DFT results

Q: What does r²SCAN+U give for a neutral O vacancy in Li4Mg2Mn2Sc3AlO12 [P2]?
A: The change of the net moment by a vacancy is 0.00 μB.

Q: What does r²SCAN+U give for the (10-10) surface of Ca4Fe14O25 [P321]?
A: The surface energy is 1.33 J/m2.

Q: What does the study of a defect (r²SCAN, along one configuration coordinate) give for a N dopant on an O site (N_{O}) in Na2TlVO4 [I-42m]?
A: The defect's Huang-Rhys factor is 14.4.

Q: What does r²SCAN+rVV10 give for Mg4CdTe5 [P21]?
A: The net magnetic moment is 0.00 μB/atom.

Task: estimate the r2SCAN result for calcium thorium phosphate (CaTh(PO4)2) [I-4m2].
Answer: net magnetic moment 0.00 μB/atom

Task: estimate the r²SCAN+D4 result for orthorhombic SiS2 [Ibam].
Answer: net magnetic moment 0.00 μB/atom

Task: estimate the r²SCAN+rVV10 result for Na2HgSe2 [C2/m].
Answer: bulk modulus 21 GPa

Task: estimate the band alignment in G0W0 (on r²SCAN's bands) result for the (110) surface of ScSbO4 [I41/a].
Answer: ionisation energy by G0W0 9.29 eV and electron affinity by G0W0 at the most stable face 4.59 eV

Task: estimate the r2SCAN result for a (111)-oriented TiTaFe4Al2 surface [P4/mmm].
Answer: surface energy 2.42 J/m2

Q: What does r2SCAN give for the (31-2) surface of MgMo3B8 [C2/m]?
A: The surface energy is 1.76 J/m2.

Task: estimate the HSE06 result for LuSbO3 [Pnma].
Answer: calculated least direct gap 3.84 eV and calculated band gap with spin-orbit coupling 3.59 eV

Q: What does r2SCAN give for Pd2Ag5Au5 [C2/m]?
A: The net magnetic moment is 0.00 μB/atom.

Q: What does r2SCAN give for H in an interstitial position (H_{i}) in PmScO3 [Pnma] (remark: 4f moments left out)?
A: The binding energy of one added H atom is -2.85 eV, the volume that one added H atom takes up is 3.1 Å³ and the change of the cell's net moment with one H atom added is 1 μB.

Q: What does the study of a defect (r²SCAN, against HSE06's band edges, with one trapped carrier's self-interaction removed) give for K in an interstitial position (K_{i}) in MgPtMoO6 [P-42_1m]?
A: The defect's formation energy in mid-gap, under the growth that favours it is 5.86 eV.

Task: estimate the r2SCAN result for Bi25BO40 [P23].
Answer: volume 16.0 Å³/atom

Task: estimate the r2SCAN result for Sc9Pt27B [P6_3/mcm] (spin-paired calculation).
Answer: density 16.31 g/cm³, cohesive energy 6.39 eV/atom and states at Fermi level 0.605 per eV per atom

Q: What does HSE06 give for YPaO4 [Fd-3m]?
A: The calculated least direct gap is 4.49 eV.

Task: estimate the r2SCAN result for HfPt5Si [P4/mmm].
Answer: density 17.75 g/cm³, energy above competing phases -28 meV/atom, cohesive energy 6.67 eV/atom and states at Fermi level 0.15 per eV per atom

Task: estimate the r2SCAN result for a (21-30)-oriented Zr2GaN surface [P6_3/mmc].
Answer: work function 3.00 eV

Q: What does HSE06 with spin-orbit coupling give for NaBiS2 [R-3m]?
A: The calculated band gap is 1.48 eV.
In the lab, NaBiS2 (alloy, Fm-3m) shows a band gap of 1.4 eV (nanostructure, optical absorption).

Q: What does r2SCAN give for Ti12N [P-31m]?
A: The net magnetic moment is 0.00 μB/atom.

Task: estimate the HSE06 result for GeTe3O8 [Ia-3].
Answer: formation energy -1.10 eV/atom

Task: estimate the DD-r²SCANH with spin-orbit coupling result for CuIn3P2S2 [P-4m2].
Answer: excess of the least direct gap over the band gap by DD-r2SCANH 0.00 eV

Q: What does r2SCAN give for Li2Ni2InO5 [C2/m]?
A: The density is 5.78 g/cm³, the energy above competing phases is 58 meV/atom, the cohesive energy is 4.49 eV/atom and the states at Fermi level is 0.38 per eV per atom.

Q: What does r2SCAN give for TiTaAl2 [P4/mmm]?
A: The shear modulus is 81 GPa and the Young's modulus is 204 GPa.

Q: What does r2SCAN give for Ag2In2SF6 [Fd-3m]?
A: The volume is 16.2 Å³/atom.

Q: What does r2SCAN give for a (001)-oriented BaLaPd4GeSi3 surface [P4/mmm]?
A: The work function is 1.46 eV.

Q: What does PBEsol give for KLu2Sc3Ir4Au2 [P4/mmm]?
A: The formation energy is -0.80 eV/atom.

Task: estimate the r²SCAN+rVV10 result for EuIn14SiTe8Se16 [P1] (remark: the magnetic order is undecided).
Answer: net magnetic moment 0.17 μB/atom

Task: estimate the r²SCAN+U result for Rb5LiPu6Cl36 [R3].
Answer: density 3.26 g/cm³ and energy above competing phases 63 meV/atom

Q: What does r2SCAN give for Sc2Co3Si [P6_3/mmc]?
A: The largest atomic moment is 1.45 μB, the magnetisation is 0.00 T, the size of the spin polarisation at Fermi level is 0.00 % and the lead of parallel spins over the best other order is -6 meV per magnetic atom.

Q: What does HSE06 give for La2AlO3N [I4mm]?
A: The calculated band gap is 2.20 eV.